We ran PBEsol+D3 on LiCuIn2Se2S2 [C2] and found that its theoretical lowest direct bandgap is 0.761 eV.
We ran r²SCAN on beta-magnesium molybdate (+4.5% strain along [100], no Poisson relaxation) and found that its theoretical lowest direct bandgap is 4.011 eV. Measurements on MgMoO4 (C2/m) find an optical gap of 4.97 eV (the energy at which the edge's Urbach tails converge, from 100 to 500 K, by optical absorption, on a single crystal).
We ran HISS on Sr2ZrHfO6 [Fm-3m] (lattice parameters set to Sr2ZrTiO6 values) and found that its theoretical lowest direct bandgap is 6.121 eV.
We ran LDA on hafnium disulphide [P-3m1] (lattice parameters set to HfSe2 values) and found that its theoretical lowest direct bandgap is 1.758 eV.
We ran HSE06 on WMoS6 [P3m1] and found that its theoretical lowest direct bandgap is 0.514 eV.
When hexagonal lutetium(III) oxide is calculated with DD-RSH-CAM, the theoretical lowest direct bandgap is 6.745 eV. Experiment gives Lu2O3 (cubic, Ia-3) a band gap of 5.8 eV.
When FrNa2LiCu2P2 [C2/m] (pressure: 1 GPa) is calculated with B3PW91, the theoretical lowest direct bandgap is 1.661 eV and the median optical transition energy is 4.391 eV.
We ran LDA on Cd5Hg3S8 [P3m1] (remark: doubtful: the gap is so narrow that the bands may be crossed or inverted) and found that its theoretical lowest direct bandgap is 0.133 eV.
When LiCa2AgCl6 [R3] (+2% biaxial (0001) strain at constant perpendicular cell length) is calculated with HSE06, the theoretical lowest direct bandgap is 5.246 eV, the hole effective mass (harmonic mean over directions) is 2.685 mₑ, the strain-induced change in total energy is 3.381 meV atom⁻¹ and the mean in-plane normal stress in the tension-positive convention is 1.151 GPa.
When AgI3 [R-3m] (pressure: 4.5 GPa) is calculated with HSE06, the theoretical lowest direct bandgap is 0.546 eV.
When Au2In2Te3S [C2] is calculated with AK13, the theoretical lowest direct bandgap is 0.637 eV.
When Rb2CaF2I2 [I4/mmm] is calculated with r²SCAN, the theoretical lowest direct bandgap is 4.749 eV.
When HfTi7O16 [P1] (+1% axial strain in the [001] direction) is calculated with HSEsol, the theoretical lowest direct bandgap is 3.872 eV.
When C16H4F6N2S2 [P-1] is calculated with LDA, the theoretical lowest direct bandgap is 2.396 eV.
When AlSe2 [P1] (lattice parameters set to GaSe2 values) is calculated with r²SCAN, the theoretical lowest direct bandgap is 1.552 eV.
When In2Al2PAs3 [P3m1] is calculated with GAM, the theoretical lowest direct bandgap is 0.396 eV.
We ran LDA on scheelite-type calcium molybdenum oxide [I4_1/a] (biaxial ε∥ = -2%, (001) plane) and found that its theoretical lowest direct bandgap is 3.336 eV. As measured, unstrained CaMoO4 (I41/a) has a band gap of 4.76 eV (single crystal, optical absorption edge).
We ran B3LYP on Cd4ZnHgSe6 [P1] and found that its theoretical lowest direct bandgap is 1.539 eV.
We ran HSE06 on In2Al3AsP4 [R3m] (+1.6% biaxial (0001) strain at constant perpendicular cell length) and found that its theoretical lowest direct bandgap is 1.779 eV, its hole effective mass (harmonic mean over directions) is 0.283 mₑ, its strain-induced change in total energy is 6.728 meV atom⁻¹ and its mean in-plane normal stress in the tension-positive convention is 2.836 GPa.
We ran HSE06 on chalcopyrite magnesium silicon diphosphide [I-42d] (+1% axial strain in the [100] direction) and found that its theoretical lowest direct bandgap is 1.960 eV, its hole effective mass (harmonic mean over directions) is 0.353 mₑ, its median optical transition energy is 5.616 eV, its strain-induced change in total energy is 0.518 meV atom⁻¹ and its applied uniaxial stress (σ > 0 for tension) is 0.821 GPa. In the lab, unstrained MgSiP2 (chalcopyrite, I-42d) shows a band gap of 2.03 eV (298 K, pseudodirect, E perpendicular to c, photoconductivity).
We ran ωB97X on Ag3TeSe3Br [R3m] and found that its theoretical lowest direct bandgap is 6.211 eV.
When TiPt2SSe5 [Cm] is calculated with r2SCAN+D3(BJ), the theoretical lowest direct bandgap is 0.669 eV.
When Ga2Se2Te [I41md] is calculated with GW (G₀W₀@HSE06), the theoretical lowest direct bandgap is 3.264 eV.
When Zr3Si5C8 [P3m1] is calculated with HSEsol, the theoretical lowest direct bandgap is 1.400 eV.